With OFR2, we obtain for ordered Cd0.2Zn0.8S0.4Te0.6 (space group #160) a directional harmonic mean hole mass ⟨1/mh*⟩⁻¹ of 0.246 m_0.
With LDA, we obtain for NaK2I3 (space group #139) an effective mass of electrons of 0.30 m_0.
With TASK, we obtain for HgBeZnTe3 (space group #156) a directional harmonic mean hole mass ⟨1/mh*⟩⁻¹ of 0.295 m_0.
Calculations on cubic Hf3N4 with HSE06 yield a calculated energy gap of 1.93 eV. Experimentally, it has a band gap of 1.8 eV (cubic (c-Hf3N4)).
With HISS, we obtain for V3S3SeTe2 (space group #8) (at the lattice parameters of Mo3S3SeTe2) (remark: doubtful: the cells may be in different spin or electronic states, so their differences needn't come from the stated change) a maximum site-projected spin moment of 1.306 Bohr magnetons.
With PET-MAD-S 1.6+D3(BJ) (machine-learned potential), we obtain for InGa4As5 (space group R3m) a lowest optical-branch frequency at the BZ center (negative for an imaginary mode) of 38.06 cm-1, an average lattice thermal conductivity at 300 K of 19.76 W/(m·K), a κL perpendicular to c at 300 K of 22.84 W/(m·K), a c-axis component of the lattice thermal conductivity tensor at 300 K of 13.60 W/(m·K) and an isotopically pure lattice thermal conductivity κ_pure at 300 K, averaged over x, y and z of 20.02 W/(m·K).
Calculations on Ca2RuGaN (space group #123) with r2SCAN yield a formation enthalpy of -0.58 eV/atom.
With PBEsol, we obtain for Ba2NF (space group #166) a volume of 22.3 Å³ per atom.
Calculations on Sc6O (space group P-31m) (-1.5% uniaxial strain along [0001]) with HSE06 yield a calculated energy gap of 0.00 eV.
Calculations on Cu2HgPbS4 (space group #121) (at p = 3 GPa) with WC yield a near-Fermi-level density of states (DOS, window half-width ≈ 0.2 eV) of 0.226 states/eV per atom.
With PBEsol, we obtain for ZnGaAlSeS2Te (space group #1) a static εr of 10.2.
Calculations on PdSe2Br2Cl4 (space group #2) with rVV10 yield a calculated energy gap of 1.22 eV.
Calculations on Nb2PtAu (space group #123) with HSE06 yield a formation enthalpy of -0.41 eV/atom.
With PBEsol, we obtain for Pt2Ni2AgIrAl6 (space group #107) a formation enthalpy of -0.69 eV/atom.
Calculations on Cu2PS4 (space group #121) ((001)-plane biaxial strain: +2.4%) with SevenNet-l3i5 (machine-learned potential) yield a lowest optical-branch frequency at the BZ center (negative for an imaginary mode) of 70.12 cm-1.
With BEEF-vdW, we obtain for ordered Zr0.5Ti2.5Te2 (space group #65) a formation enthalpy of -0.54 eV/atom.
Calculations on In4GaAs5 (space group Imm2) (-1% uniaxial strain along [100]) with PBEsol yield an elastic strain energy of 0.665 meV atom⁻¹ and a uniaxial normal stress (compression negative) of -0.791 GPa.
With PBEsol, we obtain for KSrI3 (space group #63) (at p = 2 GPa) (remark: without LO-TO splitting) an ω_max(Γ) of 157 cm-1.
With HSE06, we obtain for MgSiO3 (space group #12) a calculated energy gap of 6.57 eV. Experiment gives MgSiO3 (enstatite, Pbca) a band gap of 8.8 eV (300 K, normal-incidence specular reflectance).
Calculations on LaY2Cd (space group P4/mmm) with PET-MAD-S 1.6 (machine-learned potential) yield a formation enthalpy of -0.18 eV/atom.
With r2SCAN+rVV10, we obtain for GeIn2Te4 (space group #160) (remark: without LO-TO splitting) an ω_max(Γ) of 192 cm-1.
With r2SCAN, we obtain for CdGa4Sb4S (space group #160) a lowest optical-branch frequency at the BZ center (negative for an imaginary mode) of 31.28 cm-1, an average lattice thermal conductivity at 300 K of 12.03 W/(m·K), a κL perpendicular to c at 300 K of 13.73 W/(m·K) and an isotopically pure lattice thermal conductivity κ_pure at 300 K, averaged over x, y and z of 12.24 W/(m·K).
With HSE06, we obtain for Ba2LuPO6 (space group #225) a calculated energy gap of 6.28 eV.
With SevenNet-l3i5 (machine-learned potential), we obtain for BaPd2Si (space group R-3m) a volume of 23.6 Å³ per atom.
Calculations on In6AlAs7 (space group #160) with PET-OMat-S (machine-learned potential) yield an elastic modulus C44 of 23.63 GPa, a Poisson's ratio (Voigt–Reuss–Hill average) of 0.271, a theoretical Vickers hardness (Hv, empirical model) of 4.069 GPa, a longitudinal wave speed cL in a polycrystal of 4.094 km s⁻¹, a S-wave velocity of the polycrystalline material of 2.294 km s⁻¹ and a Debye temperature from elastic wave velocities of 248.2 K.
With r2SCAN+rVV10, we obtain for AlScGe2O7 (space group #5) a directional harmonic mean hole mass ⟨1/mh*⟩⁻¹ of 3.265 m_0.
Calculations on NiCoS2 (space group #115) with PBEsol+DMFT yield a largest local d moment surviving at long times in the paramagnet of 0.522 Bohr magnetons, a largest instantaneous d-shell moment m_inst of 1.616 Bohr magnetons and a m*/m_band of 1.531.
Calculations on wurtzite GaAs ((11-20)-plane biaxial strain: -1.5%) with LDA (remark: without LO-TO splitting) yield an ω_max(Γ) of 277 cm-1. Experimentally, GaAs (P63mc) has a highest zone-centre phonon of 267 cm⁻¹ (nanostructure, Raman scattering at room temperature).
With r2SCAN+D3(BJ), we obtain for SrAgO2 (space group #12) (under uniaxial strain of +2.4% in the [001] direction) a lowest optical-branch frequency at the BZ center (negative for an imaginary mode) of 63.99 cm-1.
Calculations on ordered Mg0.2Cd0.8S0.2Se0.8 (space group #44) with r2SCAN yield a formation enthalpy of -0.92 eV/atom.
With vdW-DF3-opt1, we obtain for AgF3 (space group #167) (remark: doubtful: it relaxed to a cell whose proportions differ from the given one's by over 8%) a maximum phonon frequency at Γ (simulation cell) of 522.1 cm-1.
Calculations on B2 TiAl (space group Pm-3m) with r2SCAN yield a formation enthalpy of -0.31 eV/atom. In the lab, TiAl (δ) shows a formation enthalpy of -73.9 kJ/mol, or -0.383 eV/atom.